Calculated properties

We ran DFT (PBEsol) on triclinic Li2ScTlS2Se2 in P1 and found that its ε(0) is 10.5.

When zinc-blende GaN is calculated with PBEsol+D3(BJ), the ε(0) is 10.3. Experimentally, it has a static permittivity of 9.3 (zincblende).

We ran GAM on tetragonal Cd2SiTe4 in I-42m (fixed Mg2SiTe4 cell) and found that its ε(0) is 12.2.

We ran DFT (PBEsol) on tetragonal MgCdSe2 in P-4m2 (biaxial ε∥ = +0.75%, (100) plane) (remark: doubtful) and found that its ε(0) is 9.0.

We ran r²SCAN+D3(BJ) on rhombohedral FrKCl2 in R-3m and found that its ε(0) is 5.2.

When cubic CaPdF6 in Fm-3m (biaxial ε∥ = +1%, (111) plane) is calculated with DFT (r2SCAN), the ε(0) is 4.5.

We ran DFT (PBEsol) on Cu2ZnHfS4 in I-42m (+1.6% biaxial strain in the (001) plane, other dimensions held) (remark: doubtful) and found that its ε(0) is 11.2.

When CsLi2F3 in I4/mmm is calculated with DFT (r2SCAN), the ε(0) is 11.6.

We ran r²SCAN+D3(BJ) on tetragonal CuPN2 in I-42d (biaxial ε∥ = -2.4%, (110) plane) and found that its ε(0) is 10.0.

When tetragonal ZnHfN2 in I-42d is calculated with DFT (PBEsol), the ε(0) is 11.9.

We ran DFT (r2SCAN) on orthorhombic Ba3BrCl5 in Amm2 and found that its ε(0) is 11.5.

When K3Cu3P2 in R-3m is calculated with DFT (PBEsol) (remark: doubtful), the ε(0) is 12.3.

We ran DFT (PBEsol) on LaInS3 in Pnma and found that its ε(0) is 24.5.

When CaMg2PAs in Cm is calculated with DFT (PBEsol), the ε(0) is 15.3.

When LiRhS2 in P-3m1 (+1.5% shear strain between [0001] and [1-100]) is calculated with DFT (PBEsol) (remark: doubtful), the ε(0) is 19.1.

When BaPBiO6 in P312 (on the lattice of BaVBiO6) is calculated with DFT (PBEsol) (remark: doubtful), the ε(0) is 15.7.

When rhombohedral MgCdO2 in R3m is calculated with r²SCAN+D3(BJ) (remark: doubtful), the ε(0) is 7.6.

We ran DFT (PBEsol) on LaBS3 in C2/m and found that its ε(0) is 19.8.

We ran DFT (PBEsol) on cubic KCs2P in Fm-3m (remark: doubtful) and found that its ε(0) is 31.9.

When tetragonal Sn3GeO8 in P-4m2 (under 2.5 GPa pressure) is calculated with DFT (r2SCAN), the ε(0) is 13.3.

When rhombohedral LuZnPO in R-3m is calculated with r²SCAN+D3(BJ)-ATM, the ε(0) is 17.5.

We ran DFT (PBEsol) on BaMg2S3 in P-3m1 and found that its ε(0) is 17.7.

We ran DFT (r2SCAN) on cubic Cs2NaIrCl6 in Fm-3m (under uniaxial strain of +0.8% in the [110] direction) and found that its ε(0) is 6.3.

We ran DFT (r2SCAN) on monoclinic Cs2WO2S2 in C2/c (biaxial ε∥ = -2.25%, (001) plane) and found that its ε(0) is 5.7.

When rhombohedral Sc2SbAsO6 in R3m is calculated with DFT (r2SCAN), the ε(0) is 10.6.

When orthorhombic SrHfO3 in Cmcm (biaxial ε∥ = +3%, (001) plane) is calculated with DFT (PBEsol), the ε(0) is 75.3. Measurements on unstrained SrHfO3 (Pnma) find a static permittivity of 31 (ceramic, at 1 MHz).

We ran DFT (PBEsol) on cubic FrAt in Pm-3m and found that its ε(0) is 8.2.

We ran DFT (PBEsol) on CsKTe in F-43m and found that its ε(0) is 6.5.

When trigonal K3HCl2 in P-3m1 (under uniaxial strain of +0.75% in the [11-20] direction) is calculated with DFT (PBEsol), the ε(0) is 6.3.

We ran DFT (PBEsol) on cubic CaSiF6 in Fm-3m and found that its ε(0) is 4.4.

When Cs2PdF3Cl in Amm2 is calculated with r²SCAN+D3(BJ)-ATM, the ε(0) is 5.1.

When CaFe2O4-type SrIn2O4 (biaxial ε∥ = -1%, (010) plane) is calculated with DFT (PBEsol), the ε(0) is 14.1. When unstrained SrIn2O4 (Pnma) is measured, the static permittivity is 12.3 (polycrystal, 96.5% dense, microwave dielectric measurement).